## BiNbHf$_{2}$ (P4/mmm)
PET-OMat-S (machine-learned potential) results
shear modulus (VRH average): 49.58 GPa
VRH-averaged elastic modulus E: 129.8 GPa
C$_{11}$: 177.7 GPa
C$_{12}$: 102.4 GPa
C$_{13}$: 73.41 GPa
C$_{33}$: 171.0 GPa

## Ca$_{2}$RbCl$_{5}$ (Immm), +2.4% shear deformation between [010] and [100]
PET-OMAD-S (machine-learned potential) results
E(ε) − E(0): 0.374 meV per atom
shearing stress (τ): 0.189 GPa

## MoN (Pnma)
HSE results
cell volume per atom: 9.8 Å^3/atom
experiment: MoN (P63mc): volume 10.01 Å³/atom (diffraction)

## Mn$_{2}$Ba$_{3}$O$_{5}$ (Immm), same cell size and shape as Ba$_{3}$Cu$_{2}$O$_{5}$
PBEsol+DMFT results
maximum long-time d-shell magnetic moment in the paramagnetic phase: 4.684 μB
largest instantaneous d-shell magnetic moment: 4.718 μB

## Ta4Mo (I4/m)
PET-OMAD-S (machine-learned potential) results
cell volume per atom: 17.2 Å^3/atom

## Zn$_{2}$HgCdSe$_{4}$ (I-4)
PET-OMAD-S (machine-learned potential) results
enthalpy of formation: -0.52 eV atom⁻¹

## ZnCa$_{3}$BaTe$_{5}$ (Cm)
GGA-PBEsol results
wavenumber of the lowest-lying optical phonon at the Brillouin zone centre (negative if imaginary): -41.83 cm⁻¹

## VNbTa (Imma)
LDA results
enthalpy of formation: 0.05 eV atom⁻¹

## Ba3ZnO4 (Cmmm)
GGA-PBEsol results
cell volume per atom: 18.8 Å^3/atom

## SnAuPd$_{2}$ (Fm-3m)
r²SCAN results
cell volume per atom: 16.9 Å^3/atom

## CdS (P3$_{1}$21)
r²SCAN results
calculated bandgap: 1.42 eV
experiment: CdS (P63mc): band gap 2.42 eV

## WMoNaCs$_{3}$O$_{8}$ (P3m1)
r²SCAN results
lattice constant a: 6.349 Å
lattice constant c: 8.246 Å
ρ$_{calc}$: 4.784 g/cm3
avg. NN distance r$_{NN}$: 2.093 Å
shortest Mo–X distance (X in the first shell): 1.754 Å
longest Mo bond length in the first coordination shell: 1.779 Å

## SrNiRuGe2 (I-4m2)
HSE results
wavenumber of the lowest-lying optical phonon at the Brillouin zone centre (negative if imaginary): 131.1 cm⁻¹

## MgZnSeS (Cc)
evGW0@r2SCAN results
calculated bandgap: 4.08 eV

## CdLi$_{2}$SiSe$_{4}$ (I-42m)
rSCAN results
hole effective mass m$_{h}$* harmonically averaged over directions: 1.281 m_e

## MgCdSi2P4 (I-4)
r²SCAN results
wavenumber of the lowest-lying optical phonon at the Brillouin zone centre (negative if imaginary): 92.04 cm⁻¹
one-third of the trace of the high-frequency dielectric tensor: 8.646
long-wavelength index of refraction (isotropic average): 2.940

## CsCl-type CoTi, +4.5% shear deformation between [001] and [110]
r²SCAN results
magnetic moment: 0.44 μB/atom

## In$_{2}$AlGaAs$_{4}$ (P2/m)
GGA-PBEsol results
remark: doubtful: the cell and its end members may not have kept one structure
enthalpy of mixing ΔH$_{mix}$ from the P2/m end members GaAl$_{3}$As$_{4}$ and GaIn$_{3}$As$_{4}$: 27.13 meV per atom

## GeSi$_{2}$ (I4$_{1}$/amd), under biaxial strain of +1.6% in the (001) plane
GFN1-xTB (tight binding) results
cell volume per atom: 23.2 Å^3/atom

## CrTa$_{3}$ (P4/mmm), under biaxial strain of -2% in the (100) plane
HSE results
near-Fermi-level density of states (DOS, window half-width ≈ 0.2 eV): 0.866 states/eV per atom
average v$_{F}$: 5.318 10⁵ m/s
E(ε) − E(0): 11.99 meV per atom
average in-plane stress (tensile positive): -6.006 GPa

## zinc-blende MgSe (F-43m), +0.8% biaxial strain in the (001) plane
GGA-PBEsol results
E(ε) − E(0): 0.395 meV per atom
average in-plane stress (tensile positive): 0.312 GPa

## Hf3TiRh4As4 (P-43m)
GGA-PBEsol results
calculated bandgap: 0.71 eV

## CdSnZn2Te4 (I-4), -0.75% uniaxial strain along [001]
GGA-PBEsol results
wavenumber of the lowest-lying optical phonon at the Brillouin zone centre (negative if imaginary): 25.38 cm⁻¹

## RhAgCaH$_{6}$ (F-43m)
PET-OMAD-S (machine-learned potential) results
compression modulus: 64 GPa